PBEsol gives BiYAl2O6 (space group I-42m) (at 4 GPa) a length of lattice vector a of 5.200 angstrom, a length of lattice vector c of 7.505 angstrom, a ρ of 7.328 g/cc, an average distance from each atom to its closest neighbor of 1.977 angstrom and an average of the 4 shortest interatomic distances from the Y site of 2.316 angstrom. PBE+U gives LiFe11O17 (space group Cm) a length of lattice vector a of 10.40 angstrom, a lattice constant b of 5.995 angstrom, a length of lattice vector c of 12.62 angstrom and a conventional unit cell angle β of 106.0 degrees. PBE predicts that half-Heusler SnAuMg (at 4.5 GPa) has a length of lattice vector a of 6.388 angstrom, a ρ of 8.665 g/cc, an average distance from each atom to its closest neighbor of 2.766 angstrom, a minimum first-shell distance around Au of 2.766 angstrom, a largest Au–ligand distance in the first coordination shell of 2.766 angstrom and a volume strain ε_V of -5.538 %. When SnAuMg (F-43m) at ambient pressure is measured, a = 6.41 Å (diffraction). PBEsol predicts that VZrSiGe (space group Pmm2, No. 25) (at 10 GPa) has a length of lattice vector a of 3.563 angstrom, a lattice constant b of 7.178 angstrom, a length of lattice vector c of 4.701 angstrom, a ρ of 6.710 g/cc, an average distance from each atom to its closest neighbor of 2.518 angstrom and a minimum first-shell distance around Ge of 2.471 angstrom. LDA predicts that Sr2FeI6 (space group Fm-3m) has a length of lattice vector a of 10.44 angstrom, a ρ of 5.803 g/cc, an average distance from each atom to its closest neighbor of 2.791 angstrom, a minimum first-shell distance around I of 2.534 angstrom and a largest I–ligand distance in the first coordination shell of 2.534 angstrom. r2SCAN predicts that Zn3SSeTe (space group P3m1) has a length of lattice vector a of 4.045 angstrom, a length of lattice vector c of 19.91 angstrom, a ρ of 5.117 g/cc and an average distance from each atom to its closest neighbor of 2.442 angstrom. PBE gives Ta3S4 (tantalum sulfide) (space group C2/m, No. 12) (-2% uniaxial strain along [100]) a length of lattice vector a of 13.31 angstrom, a lattice constant b of 3.259 angstrom, a length of lattice vector c of 6.111 angstrom, a ρ of 9.168 g/cc, an average distance from each atom to its closest neighbor of 2.477 angstrom and a minimum first-shell distance around Ta of 2.457 angstrom. PBE+U gives K2CoFeF7 (space group Imma) a length of lattice vector a of 7.643 angstrom, a lattice constant b of 10.77 angstrom and a length of lattice vector c of 8.081 angstrom. PBEsol gives Al4Ga4N7P (space group Cm, No. 8) a length of lattice vector a of 21.75 angstrom, a lattice constant b of 3.227 angstrom, a length of lattice vector c of 5.602 angstrom, a ρ of 4.503 g/cc, an average distance from each atom to its closest neighbor of 1.927 angstrom and a conventional unit cell angle β of 104.7 degrees. PBEsol gives ordered SrHf0.5Ti0.5O3 (space group P4/mmm, No. 123) a length of lattice vector a of 5.654 angstrom, a length of lattice vector c of 4.033 angstrom, a ρ of 6.410 g/cc, an average distance from each atom to its closest neighbor of 2.141 angstrom, a minimum first-shell distance around Hf of 2.016 angstrom and a largest Hf–ligand distance in the first coordination shell of 2.057 angstrom. r2SCAN+D3(BJ) predicts that AlB3N4 (space group Imm2) has a length of lattice vector a of 2.629 angstrom, a lattice constant b of 13.44 angstrom, a length of lattice vector c of 4.685 angstrom, a ρ of 2.317 g/cc and an average distance from each atom to its closest neighbor of 1.494 angstrom. r2SCAN gives LiLaV2O7 (lithium lanthanum vanadium oxide) (space group I-4m2, No. 119) (+1% uniaxial strain along [110]) a length of lattice vector a of 3.686 angstrom, a length of lattice vector c of 19.01 angstrom, a ρ of 4.627 g/cc, an average distance from each atom to its closest neighbor of 1.906 angstrom, a minimum first-shell distance around La of 2.592 angstrom and a largest La–ligand distance in the first coordination shell of 2.670 angstrom. PBE predicts that Ho2SmFe2Ga7 intermetallic (space group Amm2, No. 38) has a length of lattice vector a of 4.166 angstrom, a lattice constant b of 4.169 angstrom and a length of lattice vector c of 26.31 angstrom. PBEsol gives a free-standing 2D crystal of GaTe (gallium telluride) a length of lattice vector a of 4.051 angstrom, an average distance from each atom to its closest neighbor of 2.544 angstrom, an out-of-plane distance between the outermost atoms of 4.971 angstrom, a minimum first-shell distance around Ga of 2.425 angstrom and a largest Ga–ligand distance in the first coordination shell of 2.663 angstrom. PBE+D3(BJ) predicts that CdCl2 (space group R-3m) (-1% biaxial strain in the (0001) plane) has a length of lattice vector a of 3.819 angstrom, a length of lattice vector c of 17.63 angstrom, a ρ of 4.100 g/cc, an average distance from each atom to its closest neighbor of 2.648 angstrom, a minimum first-shell distance around Cl of 2.648 angstrom and a largest Cl–ligand distance in the first coordination shell of 2.648 angstrom. When unstrained CdCl2 (R-3m) is measured, the density is 4.05 g/cm³ (298 K). When unstrained CdCl2 (hexagonal, R-3m) is measured, a = 3.854, c = 17.46 Å. PBEsol gives cubic TiBaO3 (-3% uniaxial strain along [111]) a length of lattice vector a of 3.951 angstrom, a ρ of 6.282 g/cc, an average distance from each atom to its closest neighbor of 2.133 angstrom, a minimum first-shell distance around O of 1.976 angstrom, a largest O–ligand distance in the first coordination shell of 1.976 angstrom and a mean strain normal to the load axis of 0.678 %. In experiments on unstrained TiBaO3 (Pm-3m), a = 4.035 Å (298 K, diffraction). In experiments on unstrained TiBaO3 (cubic, Pm-3m), the density is 6.017 g/cm³ (above 393 K). PBEsol gives InGa2AlSe6 (space group R3) a length of lattice vector a of 6.561 angstrom, a length of lattice vector c of 17.71 angstrom, a ρ of 5.697 g/cc, an average distance from each atom to its closest neighbor of 2.540 angstrom, a minimum first-shell distance around Se of 2.518 angstrom and a largest Se–ligand distance in the first coordination shell of 2.844 angstrom. PBEsol gives hexagonal GaP (-1% uniaxial strain along [11-20]) a length of lattice vector a of 3.829 angstrom, a length of lattice vector c of 6.323 angstrom, a ρ of 4.192 g/cc, an average distance from each atom to its closest neighbor of 2.343 angstrom, a minimum first-shell distance around P of 2.343 angstrom and a largest P–ligand distance in the first coordination shell of 2.360 angstrom. Experiment gives GaP (P63mc) a = 3.842, c = 6.335 Å (nanostructure, synchrotron X-ray diffraction). Experiment gives unstrained GaP (cubic -43m, F-43m) a density of 4130 kg/m³. r2SCAN gives Mg2CdZn3O6 (magnesium cadmium zinc oxide) (space group Pmmm, No. 47) a length of lattice vector a of 3.054 angstrom, a lattice constant b of 4.386 angstrom, a length of lattice vector c of 9.211 angstrom, a ρ of 6.099 g/cc, an average distance from each atom to its closest neighbor of 2.116 angstrom and a minimum first-shell distance around O of 2.079 angstrom. PBE+D3(BJ) gives WMo2ReSe8 (tungsten molybdenum rhenium selenide) (space group P-6m2, No. 187) (+1% biaxial strain in the (0001) plane) a length of lattice vector a of 3.300 angstrom, a length of lattice vector c of 25.21 angstrom, a ρ of 8.336 g/cc, an average distance from each atom to its closest neighbor of 2.530 angstrom, a minimum first-shell distance around W of 2.538 angstrom and a largest W–ligand distance in the first coordination shell of 2.538 angstrom. r2SCAN predicts that MgZnO2 (space group R3m) (+2.4% biaxial strain in the (0001) plane) has a length of lattice vector a of 3.305 angstrom, a length of lattice vector c of 15.44 angstrom, a ρ of 4.150 g/cc, an average distance from each atom to its closest neighbor of 1.979 angstrom, a minimum first-shell distance around Zn of 1.977 angstrom and a largest Zn–ligand distance in the first coordination shell of 2.006 angstrom. PBEsol predicts that Sb3GaAs4 (space group P3m1, No. 156) (at 1 GPa) has a length of lattice vector a of 4.720 angstrom, a length of lattice vector c of 11.52 angstrom, a ρ of 5.488 g/cc, an average distance from each atom to its closest neighbor of 2.679 angstrom, a minimum first-shell distance around As of 2.596 angstrom and a largest As–ligand distance in the first coordination shell of 2.781 angstrom. PBE+U predicts that Fe2K2As2O9 (space group P-1, No. 2) has a length of lattice vector a of 5.175 angstrom, a lattice constant b of 7.565 angstrom and a length of lattice vector c of 7.679 angstrom. PBE predicts that NaLaVO4 (space group I4mm) (spins ferromagnetic) has a length of lattice vector a of 3.798 angstrom, a length of lattice vector c of 12.26 angstrom, a ρ of 5.198 g/cc and an average distance from each atom to its closest neighbor of 2.046 angstrom. PBEsol predicts that CdGePAs (space group R3m) (-3% uniaxial strain along [0001]) has a length of lattice vector a of 4.114 angstrom, a length of lattice vector c of 19.55 angstrom, a ρ of 5.058 g/cc, an average distance from each atom to its closest neighbor of 2.436 angstrom, a minimum first-shell distance around As of 2.363 angstrom and a largest As–ligand distance in the first coordination shell of 2.522 angstrom. PBE gives a free-standing 2D crystal of PtHf2S5Se (+2% uniaxial strain in its plane, at right angles to a shortest lattice vector) a length of lattice vector a of 3.638 angstrom, a lattice constant b of 18.62 angstrom, an average distance from each atom to its closest neighbor of 2.488 angstrom, an out-of-plane distance between the outermost atoms of 3.134 angstrom, a minimum first-shell distance around Pt of 2.421 angstrom and a largest Pt–ligand distance in the first coordination shell of 2.552 angstrom. PBE predicts that In2ScAlO6 (space group Cm) has a length of lattice vector a of 11.72 angstrom, a lattice constant b of 3.182 angstrom, a length of lattice vector c of 6.779 angstrom, a ρ of 5.409 g/cc, an average distance from each atom to its closest neighbor of 1.998 angstrom and a conventional unit cell angle β of 105.1 degrees. PBE gives Pb3SnTe4 (space group P4/mmm) (-1.2% biaxial strain in the (001) plane) a length of lattice vector a of 4.559 angstrom, a length of lattice vector c of 13.10 angstrom, a ρ of 7.629 g/cc, an average distance from each atom to its closest neighbor of 3.224 angstrom, a minimum first-shell distance around Sn of 3.223 angstrom and a largest Sn–ligand distance in the first coordination shell of 3.228 angstrom. PBEsol predicts that CoPtNi6Si8 (space group Pm) (at 2.5 GPa) has a length of lattice vector a of 5.111 angstrom, a lattice constant b of 3.352 angstrom, a length of lattice vector c of 11.21 angstrom, a ρ of 7.186 g/cc, an average distance from each atom to its closest neighbor of 2.268 angstrom and a minimum first-shell distance around Pt of 2.357 angstrom. PBE predicts that cubic CrN (remark: not the ground state) has a length of lattice vector a of 4.150 angstrom, a ρ of 6.133 g/cc and an average distance from each atom to its closest neighbor of 2.075 angstrom. Experiment gives CrN (Fm-3m) a = 4.135 Å and a density of 6.141 g/cm³ (cubic, X-ray density). PBEsol predicts that rutile GeO2 (space group P42/mnm) (-2% biaxial strain in the (001) plane) has a length of lattice vector a of 4.346 angstrom, a length of lattice vector c of 2.933 angstrom, a ρ of 6.271 g/cc, an average distance from each atom to its closest neighbor of 1.877 angstrom, a minimum first-shell distance around O of 1.877 angstrom and a largest O–ligand distance in the first coordination shell of 1.893 angstrom. In experiments on unstrained GeO2 (P42/mnm), a = 4.407, c = 2.862 Å (diffraction). In experiments on unstrained GeO2 (tetragonal, P42/mnm), the density is 6.239 g/cm³ (298 K). PBEsol predicts that BiAlO3 (bismuth aluminum oxide) (space group R3m, No. 160) has a length of lattice vector a of 5.355 angstrom, a length of lattice vector c of 6.703 angstrom, a ρ of 8.497 g/cc, an average distance from each atom to its closest neighbor of 1.946 angstrom, a minimum first-shell distance around Bi of 2.275 angstrom and a largest Bi–ligand distance in the first coordination shell of 2.275 angstrom. Experimentally, BiAlO3 (perovskite, R3c) has a density of 8.201 g/cm³ (from unit-cell volume).